Simulation summary

Compound  Space group  System  Theory  Remark  Result  measured
Mo2Co  I4/mcm  -  HSEsol  -  calculated band gap Eg 0.00 eV  -
wolframite-type GaTaO4  P2/c  +2% biaxial strain in the (001) plane  HSE06 hybrid DFT  -  maximum first-shell bond length around gallium 2.108 angstrom; strain perpendicular to the (001) plane -1.576 %  -
V2TiReS8  Pmm2  Pmm2 order with 57% unlike pairs  DFT-LDA  -  net magnetic moment μ 0.08 μB/atom  -
NaTlZn2P2  P-3m1  -  PET-OMat-S (machine-learned potential)  -  frequency of the lowest Γ-point optical mode (negative values denote imaginary frequencies) 39.74 cm^-1  -
strontium dioxide  I4/mmm  -1% uniaxial strain along [100]  HSE06 hybrid DFT  -  V/N 13.9 Å^3/atom  unstrained SrO2 (I4/mmm): volume = 13.76 Å³/atom (diffraction)
CH3Cl  P21/c  at 2 GPa  r²SCAN+D3(BJ)  -  V/N 10.2 Å^3/atom  -
PdIn  P6/mmm  -  r2SCAN meta-GGA  -  ΔEf -0.56 eV/atom  PdIn (Pm-3m): formation enthalpy = -122.8 kJ/mol (powder, 320 K, liquid-tin solution calorimetry)
mercury(I) iodide  P63mc  at 0.5 GPa  HSE06+D3(BJ)  doubtful  electronic density of states near the Fermi level (within about 0.2 eV) 0.468 states/eV per atom; Fermi velocity averaged over the Fermi surface 6.063 10⁵ m/s  -
Sc5Co4Pb  P4/mmm  -  HSE03  doubtful: it relaxed to a cell whose proportions differ from the given one's by over 8%  electronic density of states near the Fermi level (within about 0.2 eV) 0.334 states/eV per atom; spin polarization near EF 2.32 %; maximum site-projected spin moment 1.698 μB  -
Pb6SnS3Se4  Cm  -  DFT-LDA  doubtful: it includes the strain energy of another functional's geometry  ΔEf -0.64 eV/atom  -
ZnTiH6  Fm-3m  -  RPA@r²SCAN  doubtful: it includes the strain energy of another functional's geometry  ΔEf 0.37 eV/atom  -
ordered Mo0.75W0.25Se2  Pm  -  MACE-MPA-0+D3(BJ) (machine-learned potential)  -  V/N 20.3 Å^3/atom  -
LaSb  P4/mmm  -  DFT (PBEsol)  -  V/N 29.7 Å^3/atom  LaSb (Fm-3m): volume = 34.35 Å³/atom (diffraction)
Nb4GaS8  F-43m  -  WC  -  electronic density of states near the Fermi level (within about 0.4 eV) 0.509 states/eV per atom  -
ZrSi3C2Ge2  P-4m2  -  HSE06 hybrid DFT  -  calculated band gap Eg 0.00 eV  -
PbSrTi2O6  I-42m  at 4 GPa  PBEsol+SOC  -  calculated band gap Eg 1.80 eV  Pb0.5Sr0.5TiO3 (alloy): optical gap = 3.55 eV (film)
Pt2CuAl  P2/m  -2% uniaxial strain along [001]  MACE-MPA-0 (machine-learned potential)  -  ΔE vs. the undeformed cell 2.599 meV/atom; axial stress under uniaxial loading (tensile positive) -2.777 GPa  -
CrPt  Pmma  -1% biaxial strain in the (001) plane  SevenNet-l3i5 (machine-learned potential)  -  ΔE vs. the undeformed cell 3.679 meV/atom; average in-plane stress (tensile positive) -4.357 GPa  -
strontium metatantalate  P4/mmm  -  HSE06 hybrid DFT  -  strong-absorption edge at α = 10 × 10⁴ cm⁻¹ 4.870 eV; 589 nm reflectivity 12.10 %; RI at 589 nm 2.067; extinction coefficient κ (λ = 589 nm) 0.000; RI at 193 nm 2.385; extinction coefficient κ (λ = 193 nm) 1.031  -
Co2ZrSi2  I4/mmm  +1.5% biaxial strain in the (100) plane  v2-sregTM  -  electronic density of states near the Fermi level (within about 0.2 eV) 0.474 states/eV per atom  -
Pt3Si4  C2/m  -  OFR2  doubtful: it includes the strain energy of another functional's geometry  ΔEf -0.52 eV/atom  -
ordered Au2Te0.5Se2.5  I4/m  -  BEEF-vdW  -  electronic density of states near the Fermi level (within about 0.2 eV) 0.453 states/eV per atom  -
Pt3ZrTeSe7  P3m1  at 0.5 GPa  GFN1-xTB (tight binding)  doubtful: it relaxed to a cell whose proportions differ from the given one's by over 8%  electronic density of states near the Fermi level (within about 0.4 eV) 0.692 states/eV per atom  -
Cd2SiGeP3As  P1  -  SCAN  doubtful: it includes the strain energy of another functional's geometry  ΔEf -0.18 eV/atom  -
C6H2Br4  P21/c  -  r²SCAN+D3(BJ)  doubtful: it includes the strain energy of another functional's geometry  ΔEf -0.02 eV/atom  -
Cl  P21/c  -  rev-vdW-DF2  -  G_VRH 5.28 GPa; E_Hill 13.52 GPa; Poisson's ratio (Hill) 0.280  -
NaCu3Te2  R-3m  -  DFT (PBEsol)  doubtful: this method may have relaxed the cell to another structure than the given one  V/N 20.2 Å^3/atom  -
L12 PtCu3  -  +2% biaxial strain in the (110) plane  EAM (force field)  -  ΔE vs. the undeformed cell 7.210 meV/atom; average in-plane stress (tensile positive) 4.693 GPa  -
Nb3B2  P4/mbm  +3% uniaxial strain along [110]  DFT (PBEsol)  -  calculated band gap Eg 0.00 eV  unstrained Nb3B2 (P4/mbm): band gap = 0 eV (metallic, no gap)
LiMnPO  Pmma  -  HSE06 hybrid DFT  -  maximum site-projected spin moment 3.210 μB  -
AgAu5Cu  Imm2  -  EV93  -  electronic density of states near the Fermi level (within about 0.2 eV) 0.263 states/eV per atom  -
Fe5RhNi2  I4/mmm  on the lattice of Fe5RhPt2  DFT (PBEsol)  -  net magnetic moment μ 1.99 μB/atom  -